Sr2Ti2Bi2OF2 (I4/mmm): calculated and measured properties

Lattice constant a: measured: 4.118 Å | calculated: r2SCAN meta-GGA 4.107 Å
Lattice constant c: measured: 21.37 Å | calculated: r2SCAN meta-GGA 21.61 Å